Computed values

ZnBeTe2 (I-42d) was studied in HSE06, where its calculated VBM–CBM gap equals 2.8 eV.
Within G0W0 with spin-orbit coupling, Sr3MgCdSb2Te2 (P2/m) is found to have a calculated VBM–CBM gap of 1.6 eV.
beryllium sulfate (R-3) was studied in HSE06, where its calculated VBM–CBM gap equals 8.9 eV.
Within HSE06, Pb17BiTi6O36 (Cm) is found to have a calculated VBM–CBM gap of 1.2 eV.
Within HSE06, Ag3AuRu2(SO4)6 (C2/m) is found to have a calculated VBM–CBM gap of 0.0 eV.
SiO2 (P6/mmm) was studied in DD-r2SCANH, where its calculated VBM–CBM gap equals 10.3 eV. Experiment gives SiO2 (phase not stated) a band gap of 9.0 eV (300 K).
perovskite lanthanum lutetium oxide was studied in HSE06, where its calculated VBM–CBM gap equals 6.3 eV. In the lab, it shows an optical gap of 5.6 eV (at an unstated temperature, on a single crystal).
Within r2SCAN0, Ba7Ca8SnO16 (Pm) is found to have a calculated VBM–CBM gap of 4.4 eV.
K3Er2IrS6 (C2/m) was studied in r2SCAN (remark: 4f levels left out), where its calculated VBM–CBM gap equals 2.1 eV.
KPrPd6O8 (Pm-3) was studied in r2SCAN (remark: 4f levels left out), where its calculated VBM–CBM gap equals 0.0 eV.
Zn3Ta2O8 (C2/c) was studied in DD-RSH-CAM with spin-orbit coupling, where its calculated VBM–CBM gap equals 6.9 eV. Experiment gives Zn3Ta2O8 (C2/c) a band gap of 4.5 eV (powder, UV-Vis diffuse reflectance).
Sr4W3O13 (P-1) was studied in HSE06, where its calculated VBM–CBM gap equals 4.2 eV.
Cd2ZnGaSbTe3 (Pmn21) (start: r²SCAN) was studied in GW (G0W0 from r2SCAN), where its calculated VBM–CBM gap equals 1.4 eV.
Within r2SCAN, AgAu2Sc6Ga3O15 (P-6m2) is found to have a calculated VBM–CBM gap of 1.9 eV.
Within r2SCAN, hexagonal neodymium hydroxide (remark: 4f levels left out) is found to have a calculated VBM–CBM gap of 4.3 eV.
Within HSE06, Rb2Ga2Se3 (C2/m) is found to have a calculated VBM–CBM gap of 2.0 eV.